DFT results

formula, symmetry, case, method, remark, result, experiment
CsKSnBi, Pbcm, -, r²SCAN+rVV10, -, mean energy for a set of vacant lattice sites 0.59 eV, -
Ag2CuPO4, P1, nickel replacing copper, "the study of a defect (r²SCAN, along one configuration coordinate)", -, Huang-Rhys factor of the defect 18.8; acceptor emission bandwidth at RT 0.45 eV, -
LuCoAl, Amm2, -, r2SCAN, -, enthalpy of formation -0.39 eV atom⁻¹, -
MgIr6Si4, P-6m2, -, r2SCAN, -, mean atomic volume 14.4 Å³/atom, -
LuFeO3 orthoferrite, -, -, r2SCAN, -, density 8.51 g/cm3; signed distance to the hull of all other phases (positive above) 6 meV/atom; atomisation energy per atom 6.28 eV atom⁻¹, "density 8.46 g/cm³ (single crystal, X-ray density, X-ray diffraction)"
(011)-oriented Mg3RhIn surface, Cmcm, -, r2SCAN, -, work function φ 3.44 eV, -
(010)-oriented Hf4Rh5Ir surface, Cmmm, slab: large, r2SCAN, -, H adsorption energy (r2SCAN) -0.463 eV, -
(10-1)-oriented MnBO3 surface, C2/c, -, the study of adsorption in HSE06 (starting from r²SCAN's structures), -, HSE06 adsorption energy of OH 1.73 eV, -
(0001)-oriented HfFe3Co8Ga4 surface, R-3m, -, r2SCAN, -, surface energy 2.17 J/m^2, -
BaAl2O(BO3)2, R32, -, an estimate of Ce³⁺'s light (r²SCAN+U ΔSCF and a learned potential's force constants), -, predicted Stokes shift ΔS of the Ce³⁺ activator 0.11 eV; estimated spectral width of each of the two luminescence bands of trivalent cerium at 300 K 136 meV, -
Ta4CoBe, P4/mcc, -, r2SCAN, -, compression modulus 212 GPa, -
Ca2AlO3I, P4/nmm, -, r2SCAN, -, mean atomic volume 16.2 Å³/atom, -
marcasite-type ruthenium dinitride, -, -, PBEsol, -, elastic shear modulus 187 GPa; Young's modulus 472 GPa, -
Ba24Hf5WO36, P-3, -, r2SCAN, the magnetic order is undecided, net magnetic moment μ 0.03 μB per atom, -
HoZr3Ir2, Pmc2_1, -, r2SCAN, -, density 10.74 g/cm3; signed distance to the hull of all other phases (positive above) 14 meV/atom; density of states at the Fermi level 0.82 per eV per atom, -
(010)-oriented Ag3InF6 surface, P2_1/c, -, r2SCAN, -, surface energy 0.41 J/m^2, -
gasparite-(La) (lanthanum arsenate), -, -, a fit to the RPA's screening (on r²SCAN's bands), -, inverse screening length 1.41 Å⁻¹, -
(101)-oriented BiSc3S6 surface, Pnma, -, r2SCAN, -, surface energy 0.66 J/m^2, -
Pt32N, Pm-3m, without spin polarization, r2SCAN, -, mean atomic volume 15.1 Å³/atom, -
CaZrNi2Si2, P-3m1, -, r2SCAN, -, enthalpy of formation -0.73 eV atom⁻¹, -
Pd9Te4, P21/c, (001) surface, RPBE, -, "RPBE E_ads(O2, molecular) -0.25 eV", -
HfMoN2, P6_3/mmc, -, r2SCAN, -, density 11.60 g/cm3; atomisation energy per atom 6.36 eV atom⁻¹; density of states at the Fermi level 0.263 per eV per atom, -
Sn24O47, Amm2, without spin polarization, r2SCAN, -, density 6.87 g/cm3; atomisation energy per atom 4.81 eV atom⁻¹, -
Cs3Fe2Cl9, P-3m1, -, r²SCAN+U+rVV10, -, largest local moment 3.98 μB; magnetisation μ0M 0.00 T; energy gain of the FM state over the most stable alternative spin configuration -64 meV per magnetic atom, "Cs3Fe2Cl9 (hexagonal, P63/mmc): ordered moment 4.23 μB (for Fe, 1.6 K, powder neutron diffraction)"
Cd5SeS4, Cmc21, carriers: holes, "HSE06 with spin-orbit coupling where it matters, averaged at 300 K", -, average effective mass of holes with the HSE06 hybrid functional 1.19 mₑ, -
CaNiTeO6, P312, -, r²SCAN+U, -, elastic shear modulus 62 GPa; Young's modulus 158 GPa, -
(11-20)-oriented Al2SbP surface, R3m, -, the study of adsorption in HSE06+D4 (starting from r²SCAN+rVV10's structures), -, O adsorption energy (HSE06+D4) -0.14 eV, -
Zr2TcIn, P4/mmm, -, r2SCAN, -, elastic shear modulus 61 GPa; Young's modulus 158 GPa, -
KGd2CuS4, Cmcm, -, r2SCAN, -, elastic shear modulus 33 GPa; Young's modulus 82 GPa, -
Nb2Fe3Ir, P63/mmc, no spin, r2SCAN, -, density 11.38 g/cm3; atomisation energy per atom 5.65 eV atom⁻¹; density of states at the Fermi level 1.097 per eV per atom, -
Hf4O, Cmce, -, RPBE, −3.46 eV on another face, RPBE adsorption energy of N -2.88 eV, -
(010)-oriented ScHf3Si4 surface, Pmm2, -, r2SCAN, -, surface energy 1.79 J/m^2, -